Computed values

Q: What does PBE+D3 give for body-centered cubic vanadium?
A: The average volume per atom is 13 Å³/atom.
Experimentally, it has a volume of 13.82 Å³/atom (diffraction).

Task: estimate the r²SCAN+D3 result for Ba(N3)2 (P21/m).
Answer: average volume per atom 16 Å³/atom

Task: estimate the r²SCAN, at 300 K with vibrations result for CeCu2Si2 (cerium copper silicide) (I4/mmm).
Answer: average volume per atom 17 Å³/atom
Measurements on CeCu2Si2 (I4/mmm) find a volume of 16.59 Å³/atom (198 K, diffraction).

Task: estimate the r²SCAN+D4 result for rocksalt silver chloride (Fm-3m).
Answer: average volume per atom 21 Å³/atom
In experiments on AgCl (Fm-3m), the volume is 21.33 Å³/atom (diffraction).

Q: What does revPBE+D3 give for C14 ScMn2?
A: The average volume per atom is 13 Å³/atom.

Task: estimate the PBE result for fluorite-type CoSi2 (Fm-3m).
Answer: average volume per atom 13 Å³/atom
Experiment gives it a volume of 12.87 Å³/atom (diffraction).

Task: estimate the r²SCAN+D4 result for Th3Si2 (thorium silicide) (P4/mbm).
Answer: average volume per atom 25 Å³/atom
Experiment gives Th3Si2 (P4/mbm) a volume of 25.50 Å³/atom (diffraction).

Task: estimate the r²SCAN result for Ba2B10O17 (P-1).
Answer: average volume per atom 11 Å³/atom
Experiment gives it a volume of 10.64 Å³/atom (296 K, diffraction).

Q: What does r²SCAN+rVV10 give for zinc tungstate (ZnWO4) (P2/c)?
A: The average volume per atom is 11 Å³/atom.
In experiments on ZnWO4 (P2/c), the volume is 11.03 Å³/atom (diffraction).

Q: What does r²SCAN give for cubic boron antimonide?
A: The average volume per atom is 18 Å³/atom.

Task: estimate the optB88-vdW result for KEuSiS4 (P21).
Answer: average volume per atom 25 Å³/atom
Experimentally, it has a volume of 24.64 Å³/atom (170 K, diffraction).

Task: estimate the revPBE result for LaPd2As2 (I4/mmm).
Answer: average volume per atom 20 Å³/atom

Q: What does r²SCAN give for cubic barium titanate (Pm-3m)?
A: The average volume per atom is 13 Å³/atom.
Measurements on it find a volume of 13.14 Å³/atom (298 K, diffraction).

Task: estimate the RPBE result for CsInCl3 (I4/m).
Answer: average volume per atom 38 Å³/atom

Task: estimate the PBE+D3 result for Cs2HgSn3Se8 (cesium mercury tin selenide) (P212121).
Answer: average volume per atom 33 Å³/atom
As measured, Cs2HgSn3Se8 (P212121) has a volume of 33.20 Å³/atom (293 K, diffraction).

Task: estimate the vdW-DF2 result for chalcopyrite CdGeAs2 (I-42d).
Answer: average volume per atom 29 Å³/atom

Q: What does BLYP give for dithallium tritelluride (Tl2Te3) (Cc) (remark: it relaxed far from the starting structure)?
A: The average volume per atom is 45 Å³/atom.
Measurements on it find a volume of 32.91 Å³/atom (diffraction).

Q: What does B3LYP give for GdRh2Si2 (I4/mmm)?
A: The average volume per atom is 17 Å³/atom.

Task: estimate the vdW-DF2 result for MgBr2 (P-3m1).
Answer: average volume per atom 29 Å³/atom

Task: estimate the LAK result for rocksalt tin telluride.
Answer: average volume per atom 35 Å³/atom
When it is measured, the volume is 31.45 Å³/atom (diffraction).

Task: estimate the vdW-DF3-opt2 result for antiferroelectric potassium cyanide.
Answer: average volume per atom 22 Å³/atom

Task: estimate the vdW-DF3-opt2 result for yttrium hexaboride (YB6) (Pm-3m).
Answer: average volume per atom 10 Å³/atom

Q: What does MS2 give for thulium nickel borocarbide (TmNi2B2C) (I4/mmm)?
A: The average volume per atom is 10 Å³/atom.

Q: What does vdW-DF3-opt2 give for dolomite (calcium magnesium carbonate)?
A: The average volume per atom is 11 Å³/atom.
As measured, it has a volume of 10.69 Å³/atom (diffraction).

Task: estimate the vdW-DF2 result for pyrite-type RhSe2 (Pa-3).
Answer: average volume per atom 21 Å³/atom
As measured, it has a volume of 17.84 Å³/atom (diffraction).

Task: estimate the MS2 result for cobalt(II) fluoride (CoF2) (P42/mnm).
Answer: average volume per atom 12 Å³/atom
When it is measured, the volume is 11.68 Å³/atom (diffraction).

Q: What does AFQMC give for zincblende cadmium sulfide (F-43m) (at the r²SCAN equilibrium geometry) (remark: in a supercell of 8 atoms, carried to the infinite crystal by the RPA)?
A: The average volume per atom is 25 Å³/atom.
Measurements on it find a volume of 24.81 Å³/atom (diffraction).

Q: What does r²SCANh give for B2 RhGa?
A: The average volume per atom is 13 Å³/atom.
Experiment gives RhGa (Pm-3m) a volume of 13.55 Å³/atom (diffraction).

Q: What does BLYP give for Ru2VSi (Fm-3m)?
A: The average volume per atom is 14 Å³/atom.

Q: What does revPBE+D3 give for ScCu2 intermetallic (I4/mmm)?
A: The average volume per atom is 14 Å³/atom.

Q: What does PBEsol give for tetragonal thallium indium diselenide (I4/mcm)?
A: The average volume per atom is 27 Å³/atom.
In the lab, it shows a volume of 27.90 Å³/atom (diffraction).

Q: What does vdW-DF-cx give for CsSbS2 (P21/c)?
A: The average volume per atom is 32 Å³/atom.
In experiments on CsSbS2 (P21/c), the volume is 32.64 Å³/atom (diffraction).